[PBEsol] CsUZrTe5 [Pmma]: cell volume per atom = 33.1 Å^3/atom; vs lab value: volume 34.21 Å³/atom (153 K, diffraction)
[r2SCAN+D3(BJ)] CS14 [R-3m], at 1 GPa: m_e* = 0.54 m_e
[HSE06] AlSiO₃ [P-31m]: cell volume per atom = 10.7 Å^3/atom
[ADP (force field)] TaCu₅ [P-62m], under uniaxial strain of +3% in the [0001] direction, other dimensions fixed (remark: doubtful: it relaxed to a cell whose proportions differ from the given one's by over 8%): E_strain = 9.968 meV/atom, tension-positive uniaxial stress = 7.337 GPa
[HSE06+D3(BJ)] Nb₂ZrSe₄Te₂ [P-3m1]: electronic density of states near the Fermi level (within about 0.2 eV) = 0.366 states/eV per atom
[HSE06] Ag3CuSe2 [R32]: calculated direct band gap = 0.759 eV
[N12-SX] HfZrTi₂Se₈, 2D sheet, uniaxially strained in-plane by -0.5%, normal to a shortest lattice vector: conduction band minimum below the vacuum level = 5.03 eV
[MS2] Nb2VN3 [R32], +2.4% uniaxial strain along [1-100], other dimensions held: electronic density of states near the Fermi level (within about 0.2 eV) = 0.101 states/eV per atom